First-principles data

BaSr3Zn2 (P4mm) was studied in BEEF-vdW, where its average volume per atom equals 40 Å3/atom.

3R-MoSSe (R3m) (at 4 GPa) was studied in r2SCAN+D3(BJ), where its volumetric strain equals -6.391 %.

Within SevenNet-0 (machine-learned potential), LaAuO (P4/nmm) is found to have a formation energy per atom of -2.1 eV/atom.

Within r2SCAN, Ir2Si (I4/mmm) (on the lattice of Pt2Si) is found to have a mean NN distance of 2.471 Å and a mean distance between the iridium site and the 10 closest atoms of 2.700 Å.

Within r2SCAN0, ordered In0.5Al0.5Se (No. 2) is found to have an average volume per atom of 28 Å3/atom.

YSc2In3N6 (P-3m1) was studied in PBEsol (remark: without LO-TO splitting), where its top zone-centre optical mode equals 608 cm^-1.

potassium metaniobate (KNbO3) (No. 148) was studied in HSE03, where its computed bandgap energy equals 5.2 eV.

BeZn3S2TeSe (No. 38) was studied in EV93, where its hole effective mass (harmonic mean over directions) equals 0.378 m0.

zirconium dialuminide (ZrAl2) (No. 191) (uniaxial strain ε = -4.5% along [1-100]) was studied in PBEsol, where its lowest zone-center optical phonon frequency (negative if imaginary) equals 136.7 cm^-1.

Within PBEsol, MgTaCu2 (No. 123) (using the MgTaRu2 cell parameters) is found to have a density of electronic states g(E) within roughly 0.2 eV on either side of the Fermi level of 0.550 states/eV per atom and an average Fermi velocity of 4.564 10⁵ m/s.

YPt2Zn3 (No. 44) was studied in r2SCAN, where its density of electronic states g(E) within roughly 0.2 eV on either side of the Fermi level equals 0.338 states/eV per atom, its direction-averaged Drude plasma frequency equals 4.036 eV and its direction-averaged ρλ equals 18.47 10⁻¹⁶ Ω m².

MgTi5 (No. 187) (pressure: 15 GPa) was studied in PET-OMAD-S (machine-learned potential), where its average volume per atom equals 15 Å3/atom.

HfZrSiGeO8 (No. 119) was studied in vdW-DF3-opt2, where its hole effective mass (harmonic mean over directions) equals 2.711 m0, its Hill shear modulus equals 94.63 GPa, its modulus of elasticity (Hill average) equals 247.2 GPa, its second-order elastic constant C11 equals 385.4 GPa, its second-order elastic constant C12 equals 74.71 GPa and its second-order elastic constant C13 equals 142.1 GPa.

Within HSE06, ZrSi3C4 (No. 115) is found to have a crystallographic density D_x of 3.977 g/cm3, a mean NN distance of 1.935 Å, a lattice parameter a of 3.185 Å, a c-axis length of 9.198 Å and a mean distance between the zirconium site and the 4 closest atoms of 2.139 Å.

LaYO3 (R-3) was studied in LDA, where its average volume per atom equals 15 Å3/atom.

Within LDA, Cd4SnSe5 (I4/mmm) is found to have an average volume per atom of 22 Å3/atom.

Cu2InBTe2Se2 (No. 1) was studied in LDA (remark: doubtful: it includes the strain energy of another functional's geometry), where its formation energy per atom equals -0.1 eV/atom.

Within HISS+SOC, BaSbO3 (No. 148) ((11-20) plane strained biaxially by -1.5%) (remark: without LO-TO splitting) is found to have a top zone-centre optical mode of 708 cm^-1. Measurements on unstrained BaSbO3 (breathing-distorted cubic perovskite, Fm-3m) find a highest zone-centre phonon of 672 cm⁻¹ (powder, Raman scattering).

Within r2SCAN, NbNi2In (No. 123) is found to have a density of electronic states g(E) within roughly 0.2 eV on either side of the Fermi level of 0.655 states/eV per atom, an average Fermi velocity of 3.408 10⁵ m/s, a direction-averaged Drude plasma frequency of 4.378 eV, an in-plane Drude plasma frequency of 3.959 eV, an ω_p ∥ c of 5.113 eV and a direction-averaged ρλ of 12.67 10⁻¹⁶ Ω m².

CaZn2P2 (P-3m1) (+1.5% biaxial strain in the (0001) plane) was studied in PET-OMat-S (machine-learned potential), where its total energy per atom referenced to zero strain equals 4.060 meV per atom and its average in-plane stress (σ_xx + σ_yy)/2 (tensile > 0) equals 2.169 GPa.

Within PET-OMat-S (machine-learned potential), Li2CaThTe4 (No. 10) is found to have a lowest zone-center optical phonon frequency (negative if imaginary) of 44.71 cm^-1.

Within HSE06, LiBa2CuSb2 (P-6m2) (remark: doubtful: it includes the strain energy of another functional's geometry) is found to have a formation energy per atom of -1.0 eV/atom.

KBeAs (No. 187) (using the KBeP cell parameters) was studied in vdW-DF2 (remark: without LO-TO splitting), where its top zone-centre optical mode equals 603 cm^-1.

Within r2SCAN, Pt5Mg (No. 123) is found to have a formation energy per atom of -0.3 eV/atom.

Y2InSe (No. 166) was studied in r2SCAN, where its crystallographic density D_x equals 5.790 g/cm3, its mean NN distance equals 2.951 Å, its lattice parameter a equals 3.982 Å, its c-axis length equals 23.28 Å and its mean distance between the yttrium site and the 3 closest atoms equals 2.890 Å.

copper indium ditelluride (CuInTe2) (No. 8) was studied in r2SCAN, where its average volume per atom equals 30 Å3/atom. When CuInTe2 (I-42d) is measured, the volume is 29.33 Å³/atom (diffraction).

Within PBEsol, NaCu2Ag3Cl6 (No. 5) (remark: doubtful) is found to have a ⟨ε_∞⟩ of 4.439 and a n_avg (long-wavelength limit, mean over directions) of 2.107.

BaBi2Al2O7 (No. 155) was studied in TASK, where its conduction-band effective mass equals 0.94 m0.

Li2TiTeO6 (No. 146) was studied in r2SCAN+D3(BJ)-ATM, where its static dielectric constant ε_0 equals 14.

Within r2SCAN+D3(BJ), Ca6InGaO2 (No. 225) (remark: doubtful: it includes the strain energy of another functional's geometry) is found to have a formation energy per atom of -1.6 eV/atom.

Within r2SCAN, NaLi2AsBr6 (No. 148) is found to have a crystallographic density D_x of 3.631 g/cm3, a mean NN distance of 2.696 Å, a lattice parameter a of 6.743 Å, a c-axis length of 20.60 Å and a mean distance between the sodium site and the 6 closest atoms of 2.972 Å.

MgAu2Sn (No. 225) was studied in mBEEF, where its average volume per atom equals 19 Å3/atom.